DFT results

We ran DFT-PBEsol on SnHgZn2Te2Se2 in P1 and found that its cell volume per atom is 28.3 Å3/atom. When Na$_4$ZnAs$_2$ in R$\bar{3}$m, #166 is calculated with DFT-PBEsol, the reciprocal of the direction-averaged inverse hole effective mass is 0.661 m₀. When NaSr2Fe2N3 in C2/c is calculated with PBEsol+DMFT, the largest persistent d-electron local moment in the paramagnet is 2.495 μB and the largest instantaneous d-shell magnetic moment is 2.786 μB. When MgZn$_2$S$_3$ in C222, #21 is calculated with SevenNet-0+D3(BJ) (machine-learned potential), the cell volume per atom is 20.4 Å3/atom. We ran MACE-MPA-0+D3(BJ) (machine-learned potential) on HfTiNi$_2$Si$_2$ in R3m, #160 ((0001) biaxial strain, ε = -1%) and found that its strain energy is 2.839 meV/atom and its average in-plane stress (tensile positive) is -3.112 GPa. When BaSrHfS4 in Cmmm (-0.5% biaxial strain in the (001) plane) is calculated with DFT-HSE06, the theoretical smallest direct gap is 1.489 eV, the strain energy is 0.455 meV/atom and the average in-plane stress (tensile positive) is -0.548 GPa. When 2H-TaS2 in P63/mmc is calculated with rev-vdW-DF2 (remark: doubtful: a label or description may not fit the structure that was computed), the cell volume per atom is 19.6 Å3/atom. As measured, it has a volume of 19.18 Å³/atom (diffraction). We ran DD-r2SCANH on C$_5$H$_8$Te$_3$ in C2/c, #15 and found that its theoretical smallest direct gap is 2.209 eV.